Computed values

Calculations on SrHOI (space group P63mc) (at 3 GPa) with optB88-vdW yield a V/N of 21.1 Å³ per atom.
With r2SCAN, we obtain for Cd3 La1 Lu1 Sc1 (space group I4/mmm) a V/N of 25.2 Å³ per atom.
Calculations on Co2 Fe1 Mn1 N1 (space group P4/mmm) with r2SCAN yield a V/N of 10.8 Å³ per atom.
Calculations on B2 In1 Zr2 (space group Cmmm) with HSE06 yield a V/N of 15.2 Å³ per atom.
With r2SCAN, we obtain for Cd3 Mg2 S4 Se1 (space group Imm2) ((001) in-plane biaxial strain of +0.75%) a V/N of 25.0 Å³ per atom.
Calculations on Ir1 Mg1 Tl1 Zr1 (space group F-43m) with PET-OMat-S (machine-learned potential) yield a V/N of 18.6 Å³ per atom.
Calculations on Ga2 P2 Sr1 (space group P6_3/mmc) with r2SCAN yield a V/N of 22.4 Å³ per atom.
With PBEsol, we obtain for Co1 Ta2 (space group I4/mcm) a V/N of 15.1 Å³ per atom. In experiments on it, the volume is 15.49 Å³/atom (diffraction).
Calculations on CaScZn4 (space group Pmmm) (+2% biaxial strain in the (001) plane) with PET-MAD-S 1.6 (machine-learned potential) yield a V/N of 19.2 Å³ per atom.
With r2SCAN, we obtain for AgGa2BiTe2 (space group I-4m2) a V/N of 31.3 Å³ per atom.
Calculations on Ag1 Se2 Y1 (space group C2/m) ((010) in-plane biaxial strain of +0.5%) with LDA yield a V/N of 24.4 Å³ per atom.
Calculations on W3Fe (space group Fm-3m) with HSE06 (remark: not the ground state) yield a V/N of 15.1 Å³ per atom.